Q: What does PBEsol+DMFT give for Pb3SnCo8Mn4 [No. 221] (-1.6% axial strain in the [001] direction)?
A: The largest local d moment surviving at long times in the paramagnet is 3.616 μB and the max. d-shell μ_inst is 3.751 μB.

Q: What does PET-OMAD-S (machine-learned potential) give for ordered Cs0.5K2.5As [No. 156] (cell parameters taken from CsK5P2)?
A: The bulk modulus B is 17 GPa.

Experimentally, NiO (Fm-3m) has an ordered moment of 1.8 μB (for Ni, antiferromagnetic).
Q: What does HSE06 give for bunsenite (NiO) (remark: not the ground state)?
A: The max. atomic spin moment m_s is 1.736 μB.

Q: What does PBEsol give for W13Ta3 [No. 38]?
A: The V/N is 16.0 Å³ per atom.

Q: What does PBEsol give for Hf2N2Se [P63/mmc]?
A: The median of the optical transition energies is 5.337 eV.

Q: What does rev-vdW-DF2 give for SnGeSSe3 [No. 11] (biaxial ε_∥ = +1.5%, (100) plane)?
A: The V/N is 24.2 Å³ per atom.

Task: estimate the PBEsol+SOC result for MnSc2Mg2 [No. 139].
Answer: net magnetization 0.17 Bohr magnetons per atom

Q: What does r2SCAN+D3(BJ) give for C8H28F6N2O4V2 [No. 2]?
A: The longest H–X distance (X = first-shell neighbor) is 1.088 angstrom.

Q: What does r2SCAN+D3(BJ) give for CB4Cl6O [No. 160] (sheared by +4.5% between the [11-20] and [0001] axes)?
A: The strain energy per atom is 0.522 meV/atom and the shearing stress (τ) is 0.173 GPa.

Task: estimate the PBEsol result for In5Br4I [C2/m].
Answer: V/N 34.7 Å³ per atom

As measured, ZnS (10-layer polytype, P63mc) has a volume of 19.76 Å³/atom (diffraction).
Task: estimate the r2SCAN+rVV10 result for 9R-ZnS.
Answer: V/N 19.4 Å³ per atom

Task: estimate the r2SCAN result for Sc3Au3S3Te2Se [No. 8].
Answer: hole conductivity effective mass (directional harmonic mean) 0.555 m_0

Q: What does Hartree-Fock give for C18H12F4 [No. 2] (-2% axial strain in the [010] direction)?
A: The calculated energy gap is 7.65 eV.

Task: estimate the r2SCAN result for Al4Pd2CaSrSi2 [No. 5] (biaxial ε_∥ = -2.4%, (100) plane) (remark: doubtful).
Answer: strain energy per atom 11.21 meV/atom

Task: estimate the PBEsol result for Ni3Pt2Pd3 [No. 160] (without spin polarization).
Answer: V/N 13.3 Å³ per atom

Q: What does r2SCAN give for Zn7CaO12 [No. 204] (biaxial ε_∥ = +1%, (001) plane)?
A: The electronic density of states near the Fermi level (within about 0.4 eV) is 0.727 states/eV per atom, the strain energy per atom is 1.200 meV/atom and the mean in-plane stress σ_∥ (positive = tensile) is 1.918 GPa.